DFT results

Formula	Symmetry	System	Functional	Remark	Result	observed
orthorhombic HfO<sub>4</sub>Sn	Pmmm, #47	-	HSE06	-	calculated largest gap near E<sub>F</sub> 3.756 eV; calculated HOMO-LUMO gap 3.756 eV	-
Pt2Sn3	P63/mmc	-	PBEsol	-	unit cell dimension a 4.355 angstrom; unit-cell parameter c 13.00 angstrom	a = 4.325, c = 12.934 Å
cubic Ba<sub>2</sub>O<sub>6</sub>SnTi	Fm-3m, #225	neutral Sn-on-Ti antisite defect, 40-atom supercell, elemental reference states	r²SCAN	doubtful	formation enthalpy 4.94 eV	-
monoclinic GeK<sub>3</sub>Se<sub>3</sub>	C2/m, #12	substitutional Pb impurity at the Ge site, on 1 of 4 sublattice sites	TM	doubtful: it includes the strain energy of another functional's geometry	energy of substitution 1.04 eV	-
tetragonal AlHf<sub>2</sub>Pt<sub>2</sub>Sb	I-42d, #122	-	PBEsol	-	E<sub>f</sub> -0.99 eV/atom	-
rhombohedral IrRh<sub>4</sub>(10-11)	R-3m, #166	6.9 Å thin film	r²SCAN	-	electronic DOS in a window of about ±0.2 eV centered on the Fermi energy 1.506 states/eV per atom	-
monoclinic O<sub>6</sub>Ti<sub>2</sub>U	C2/m, #12	-	r²SCAN	-	E<sub>f</sub> -3.46 eV/atom	formation enthalpy -2978 kJ/mol (for the composition U₀.₉₇Ti₂.₀₃O₆, at 298 K, by oxide melt solution calorimetry)
orthorhombic Fe<sub>3</sub>Ni<sub>2</sub>Pt	Pmma, #51	-	HSE06	-	calculated electronic band gap 0.00 eV	-